DFT results

Formula	Space group	System	Theory	Remark	Result	lab value
orthorhombic Pd2Au3NiCr2	Fmmm, orthorhombic	-	SevenNet-0 (machine-learned potential)	-	Debye temperature (elastic) 218.4 K	-
monoclinic PdTe5	P2/m, monoclinic	-	WC	-	theoretical band gap Eg 0.00 eV	-
Na3Ag2AuF6	C2/m	+0.8% biaxial strain in the (001) plane	r2SCAN meta-GGA	-	average volume per atom 15.1 Å³/atom	-
Ti4AuSiC2	P-6m2	-	HISS	-	N(E) within ~0.2 eV of EF 0.308 states/eV per atom	-
tetragonal AlRh2Nb	P4/mmm, tetragonal	-	HSE06 hybrid DFT	doubtful: it includes the strain energy of another functional's geometry	E_f -0.98 eV per atom	-
trigonal MoVC	P31m, trigonal	-	WC	-	E_f -0.39 eV per atom	-
delafossite CoPdO2	R-3m, rhombohedral	-	v2-sregTM	-	N(E) within ~0.2 eV of EF 0.142 states/eV per atom	-
tetragonal ErNaO2	I4_1/amd, tetragonal	-	r2SCAN meta-GGA	-	magnetic moment per atom 0.75 μ_B/atom	-
rhombohedral BAs	R-3m, rhombohedral	-	GFN1-xTB (tight binding)	-	average volume per atom 13.5 Å³/atom	BAs (F-43m): volume 13.63 Å³/atom (diffraction)
trigonal PtTiSSe3	P3m1, trigonal	-	r²SCAN+D3(BJ)	without LO-TO splitting	ω_max(Γ) 329 cm-1	-
MgHg3ZnTe5	R3m	at 1.5 GPa	r2SCAN meta-GGA	without LO-TO splitting	ω_max(Γ) 278 cm-1	-
LaCo2Si2	Fmmm	-	HSE06 hybrid DFT	-	N(E) within ~0.4 eV of EF 0.294 states/eV per atom; highest phonon frequency at q = 0 for the cell used in the calculation 393.3 cm-1	-
SrCa3O4	Pm-3m	+1% biaxial strain in the (001) plane	PET-OMat-S (machine-learned potential)	-	E(ε) − E(0) 1.890 meV/atom; average in-plane stress (σxx + σyy)/2 (tensile > 0) 1.965 GPa	-
cubic In2MgSr	Fm-3m, cubic	-	DFT-LDA	without LO-TO splitting	ω_max(Γ) 155 cm-1	-
tetragonal Al5CoY	P4/mmm, tetragonal	-	DFT (PBEsol)	-	N(E) within ~0.2 eV of EF 0.272 states/eV per atom; polycrystalline shear modulus in the Voigt-Reuss-Hill approximation 74.82 GPa; aggregate Young's modulus Y (VRH) 179.5 GPa; C11 208.6 GPa; C12 43.13 GPa; C13 44.91 GPa	-
trigonal Zn2NaCsSb2	P-3m1, trigonal	-	vdW-DF3-opt2	-	average volume per atom 30.0 Å³/atom	-
orthorhombic GaRu3NbTi	Amm2, orthorhombic	+1.5% strain applied along the [001] axis	HSE06 hybrid DFT	-	N(E) within ~0.2 eV of EF 0.105 states/eV per atom; E(ε) − E(0) 3.197 meV/atom; tension-positive uniaxial stress 4.733 GPa	-
D019 SnTi3	P6_3/mmc, hexagonal	-	HSE06 hybrid DFT	-	E_f -0.31 eV per atom	-
tetragonal SiS2	I-42d, tetragonal	-	PBEsol+D3(BJ)	-	average volume per atom 20.3 Å³/atom	volume 21.34 Å³/atom (diffraction)
orthorhombic MoHfB4	Immm, orthorhombic	-	r2SCAN meta-GGA	-	N(E) within ~0.2 eV of EF 0.250 states/eV per atom; free-carrier plasma energy averaged over all directions 6.355 eV; ρ × λ (directional average) 9.603 10⁻¹⁶ Ω m²	-
monoclinic Ni4Co4RuCu	P2/m, monoclinic	-	r2SCAN meta-GGA	-	magnetic moment per atom 1.09 μ_B/atom	-
Pb3GeSSe3	Cm	on the lattice of Pb3SnSSe3	RS-DDH+SOC	-	theoretical direct band gap 0.684 eV	-
AsGa3N4	R3m	-	HSE06 hybrid DFT	-	E_f -0.01 eV per atom	-
MgAgZn4Al6	C2/m	-	AM05	-	N(E) within ~0.4 eV of EF 0.321 states/eV per atom	-